Calculated properties

| Compound | Symmetry | Case | Functional | Remark | Result | measured |
|---|---|---|---|---|---|---|
| MoS₂Se₆W₃ | Pm, No. 6 | under uniaxial strain of +3% in the [010] direction, other dimensions fixed | HSE06@PBE | - | calculated energy gap 1.28 eV | - |
| CuGaI4 | P2/m | at 1.5 GPa | r²SCAN+D3(BJ) | - | average volume per atom 29.2 Å3/atom | CuGaI4 (I-4) at ambient pressure: volume 35.91 Å³/atom (diffraction) |
| beta-N₄Sn₃ | - | - | PBEsol+D3 | doubtful | elastic constant C11 107.6 GPa; elastic constant C12 149.5 GPa; elastic constant C13 72.28 GPa; elastic constant C33 247.3 GPa; elastic constant C44 31.68 GPa | - |
| GeSi₃ | P3m1, No. 156 | +1.2% equibiaxial strain in (0001) | GGA-PBEsol | - | lowest optical phonon frequency at Γ (imaginary shown as negative) 80.27 cm^-1 | - |
| BeBr2 | Ibam | -3.6% uniaxial strain along [001], other dimensions held | PBE+D3(BJ) | - | total (electronic + ionic) dielectric constant 4.1 | - |
| Br₅ClCs₂Pb₂ | Fmm2, No. 42 | under biaxial strain of -2.4% in the (010) plane, other dimensions fixed | GGA-PBEsol | - | harmonic mean of the directional hole effective masses 0.218 m_0; strain-induced change in total energy 6.648 meV atom⁻¹; half-trace of the in-plane stress tensor (compression negative) -1.233 GPa | - |
| Pb2Bi2Se5 | P-3m1 | +2% biaxial strain in the (0001) plane | rev-vdW-DF2 | - | lattice strain Δd/d0 of the (0001) planes -2.234 % | - |
| Ge₃Si₂Sn₅ | Cm, No. 8 | - | PET-OMat-S (machine-learned potential) | - | lowest optical phonon frequency at Γ (imaginary shown as negative) 47.83 cm^-1 | - |
| PdTe₂ | Pa-3, No. 205 | pressurized to 3 GPa | MACE-MPA-0 (machine-learned potential) | - | average volume per atom 24.0 Å3/atom | PdTe2 (P-3m1) at ambient pressure: volume 23.90 Å³/atom (113 K, diffraction) |
| Mg₂S₃SeZn₂ | P3m1, No. 156 | +1.6% equibiaxial strain in (0001) | GGA-PBEsol | - | average volume per atom 22.1 Å3/atom | - |
| IrNiGe2 | P21/m | - | GGA-PBEsol | - | average nearest-neighbor distance at the 10-coordinate Ir site 2.646 Å | - |
| SnIn2Se4 | I-4m2 | - | r²SCAN | - | average volume per atom 26.4 Å3/atom | - |
| Rb2CdSnIBr5 | Pmmm | - | revPBE+D3(BJ) | - | E_f -1.41 eV/atom | - |
| wurtzite OZn | - | uniaxial strain ε = +0.5% along [11-20] | Tersoff (force field) | - | average volume per atom 11.8 Å3/atom | unstrained OZn (P63mc): volume 11.90 Å³/atom (293 K, diffraction) |
| NbO₅Ta | I4mm, No. 107 | - | PW91 | - | average volume per atom 19.2 Å3/atom | - |
| zircon-type AsLuO₄ | - | - | GGA-PBEsol | - | calculated smallest valence-to-conduction band gap at the same k-point 3.665 eV | - |
| SSe₃W₂ | - | 2D slab, uniaxial ε = +3% along the shortest lattice translation | GGA-PBE | - | cell length a 6.766 Å; lattice constant b 11.31 Å; average nearest-neighbour interatomic distance 2.480 Å; thickness excluding van der Waals radii 3.423 Å; minimum first-shell distance around W 2.406 Å; maximum first-shell bond length around tungsten 2.572 Å | - |
| LaLuO₃ | P3m1, No. 156 | uniaxial strain ε = -0.75% along [11-20] | PET-OMat-S (machine-learned potential) | without LO-TO splitting | top zone-centre optical mode 515 cm^-1 | - |
| Ga3PAs2 | Cm | Cm order | GGA-PBEsol | - | calculated energy gap 0.81 eV | - |
| CCrS | Pmn2₁, No. 31 | under biaxial strain of +1.6% in the (001) plane, other dimensions fixed | GGA-PBEsol | - | average nearest-neighbour interatomic distance 1.807 Å; minimum first-shell distance around S 1.724 Å; maximum first-shell bond length around sulfur 1.724 Å | - |
| Cu₄Ni | C2/m, No. 12 | +3% equibiaxial strain in (001) | PET-OMAD-S (machine-learned potential) | - | strain-induced change in total energy 9.384 meV atom⁻¹; half-trace of the in-plane stress tensor (compression negative) 4.086 GPa | - |
| InS₂Tl-III | P6₃/mmc, No. 194 | - | MACE-MPA-0 (machine-learned potential) | - | average volume per atom 24.7 Å3/atom | volume 23.43 Å³/atom (diffraction) |
| O₃TiZn | Pna2₁, No. 33 | +3% equibiaxial strain in (001) | rigid-ion Morse (force field) | doubtful | average volume per atom 10.4 Å3/atom | - |
| CoSiTi | P-62m, No. 189 | - | revPBE | - | DOS within ~0.2 eV of EF 0.795 states/eV per atom | - |
| NZr | P6₃/mmc, No. 194 | +1.6% equibiaxial strain in (0001) | AM05 | - | average volume per atom 12.0 Å3/atom | unstrained NZr (Fm-3m): volume 11.99 Å³/atom (diffraction) |
| InN | P-6m2, No. 187 | initial structure: WC type | DFT-LDA | - | DOS within ~0.2 eV of EF 0.162 states/eV per atom; mean carrier speed at the Fermi energy 4.123 10⁵ m/s; energy relative to wurtzite 556.1 meV atom⁻¹ | - |
| AlLa₆Mg | P4/mmm, No. 123 | - | r²SCAN | - | average volume per atom 32.4 Å3/atom | - |
| AlN₂Y | R-3m, No. 166 | - | PET-MAD-S 1.6 (machine-learned potential) | - | E_f -1.51 eV/atom | - |
| Fe₃Mn₃Pd | R3, No. 146 | - | PET-OMat-S (machine-learned potential) | - | elastic constant C44 51.19 GPa; VRH Poisson's ratio 0.272; isotropic aggregate VP 4.680 km s⁻¹; vt (polycrystal) 2.619 km s⁻¹; Debye temperature ΘD from the average sound velocity 377.0 K | - |
| CrGe₂Zr | Immm, No. 71 | - | GGA-PBE | - | net magnetization 0.04 μB/atom | - |
| Ge₃Si | P2₁/m, No. 11 | - | PET-OMAD-S (machine-learned potential) | - | average volume per atom 22.0 Å3/atom | - |
| H₂MgMoO₅ | P-1, No. 2 | uniaxial strain ε = +2% along [001] | GGA-PBE | - | strain-induced change in total energy 1.030 meV atom⁻¹; uniaxial tensile stress (negative in compression) 1.555 GPa | - |